When Na2TiCr2O7 [#69] is calculated with PBE+U, the highest spin moment of any atom is 2.420 μB. When elpasolite Rb2KFeF6 is calculated with PBE, the highest spin moment of any atom is 4.180 μB. When Mg2CoO3F [#62] is calculated with r2SCAN, the highest spin moment of any atom is 2.920 μB. We ran PBE on VRhAs [#62] and found that its highest spin moment of any atom is 1.520 μB. When unstrained CrPS4 (C2/m) is measured, the ordered moment is 2.8 μB (for Cr, 3 K, neutron powder diffraction). We ran LDA on CrPS4 [#12] (ε_biax = -2.25% in the (001) plane, all other strains zero) and found that its highest spin moment of any atom is 2.978 μB, its elastic strain energy is 9.605 meV atom⁻¹ and its avg. in-plane stress (+ = tension) is -3.850 GPa. When AgFe4V3O12 [#12] is calculated with PBE+U, the highest spin moment of any atom is 4.250 μB. We ran rSCAN on FeCr2O4 [#227] and found that its highest spin moment of any atom is 3.524 μB. We ran PBE+U on SrInCrO4 [#62] and found that its highest spin moment of any atom is 1.130 μB. When a 2D form of SnGeRhVTe6 (+1.2% in-plane biaxial strain) is calculated with r2SCAN, the highest spin moment of any atom is 1.891 μB. We ran HSE06 on CdNiO2 [#156] (using the CdZnO2 cell parameters) and found that its highest spin moment of any atom is 1.627 μB. In experiments on CrSiTe3 (R-3), the ordered moment is 2.8 μB (rhombohedral van der Waals layered, single crystal, for Cr, 2 K, isothermal magnetization). We ran LDA on CrSiTe3 [#148] and found that its highest spin moment of any atom is 2.824 μB. When K2Cr2Al2O7 [#164] is calculated with r2SCAN, the highest spin moment of any atom is 2.770 μB. In experiments on CrF2 (P21/c), the ordered moment is 3.96 μB (for Cr, 4.2 K). We ran LDA (VWN)+U on CrF2 [#14] and found that its highest spin moment of any atom is 3.361 μB. We ran TPSS on Li4RuIrO6 [#5] ((010)-plane biaxial strain: +2.4%) and found that its highest spin moment of any atom is 1.671 μB. We ran PBE on MnNiV2O7 [#5] (remark: not the ground state) and found that its highest spin moment of any atom is 3.774 μB. When Ba5ScMn2O10 [#139] is calculated with r2SCAN, the highest spin moment of any atom is 3.360 μB. We ran r2SCAN on Rb2NaV3F12 [#166] and found that its highest spin moment of any atom is 1.890 μB. When Cs2MnHgF6 [I4/mmm] is calculated with PBE+U, the highest spin moment of any atom is 4.630 μB. We ran PBE on Cr10BGe6 [#162] and found that its highest spin moment of any atom is 1.340 μB. We ran r2SCAN on KNb2VO7 [Pmc21] and found that its highest spin moment of any atom is 1.910 μB. We ran r2SCAN on Ca2NiVO6 [#225] and found that its highest spin moment of any atom is 1.030 μB. When MnTeO3 [#62] is calculated with r2SCAN, the highest spin moment of any atom is 4.540 μB. When PbFePO5 [#12] is calculated with PBE+U, the highest spin moment of any atom is 4.260 μB. Measurements on unstrained BaMnO3 (hexagonal, P63/mmc) find an ordered moment of 3 μB (for Mn, 1.8 K). We ran HSE06 on BaMnO3 [#160] ((0001)-plane biaxial strain: +4.5%) and found that its highest spin moment of any atom is 2.986 μB. We ran PBE+U on LiMnGeO4 [P21/m] and found that its highest spin moment of any atom is 3.870 μB. We ran PBE on AgCrSSe [#160] (external pressure of 6 GPa) and found that its highest spin moment of any atom is 2.693 μB. As measured, unstrained KNiF3 (cubic, Pm-3m) has an ordered moment of 2.2 μB (for Ni, 4.2 K). We ran mBJ on cubic perovskite KNiF3 (+1.2% [110] uniaxial strain) and found that its highest spin moment of any atom is 1.853 μB. When CaTiAsBr [#25] is calculated with HSEsol, the highest spin moment of any atom is 1.557 μB. We ran vdW-DF-cx on ScAu2FeO4 [#12] ((001)-plane biaxial strain: -0.5%) and found that its highest spin moment of any atom is 3.832 μB. We ran PBEsol on MnFePt6 [#123] ((100)-plane biaxial strain: +1%) and found that its highest spin moment of any atom is 3.744 μB. We ran PBEsol on KCrSe2 [R-3m] and found that its highest spin moment of any atom is 2.859 μB. When HgV2P4O14 [#2] is calculated with r²SCANh, the highest spin moment of any atom is 1.860 μB.